DFT results

GW (G0W0@r2SCAN) gives tetragonal Mg2N4SiSn (space group I-4) (-3% biaxial strain in the (001) plane) a theoretical minimum vertical band gap of 4.075 eV. DFT-HSE06 predicts that beta-MgMoO4 (+4.5% uniaxial strain along [100]) has a theoretical minimum vertical band gap of 5.279 eV, an E_strain of 8.754 meV per atom and a σ (uniaxial, tension positive) of 4.791 GPa. When MgMoO4 (C2/m) is measured, the optical gap is 4.97 eV (the energy at which the edge's Urbach tails converge, from 100 to 500 K, by optical absorption, on a single crystal). r2SCAN+D3(BJ) predicts that CdI2-type SiS2 (space group P-3m1) (at 8 GPa) has a theoretical minimum vertical band gap of 2.393 eV. HSE06+D3(BJ) predicts that GeBiTe3 (space group R-3) (on the lattice of GeSbTe3) has a theoretical minimum vertical band gap of 0.589 eV. TASK gives orthorhombic InO4V (space group Cmcm) (+3% biaxial strain in the (001) plane) a theoretical minimum vertical band gap of 4.114 eV. DFT-r2SCAN predicts that monoclinic BaCs2Pb2Te4 (space group C2/m) (+1.2% shear strain between [001] and [010]) has a theoretical minimum vertical band gap of 1.153 eV. DFT-r2SCAN gives orthorhombic BaCu2S4Ti (space group I222) (at 3 GPa) a theoretical minimum vertical band gap of 0.687 eV. HLE16 predicts that rhombohedral AsHgInSe (space group R3m) (+3.38% shear strain between [1-100] and [11-20]) (remark: doubtful: the gap is so narrow that the bands may be crossed or inverted) has a theoretical minimum vertical band gap of 0.082 eV.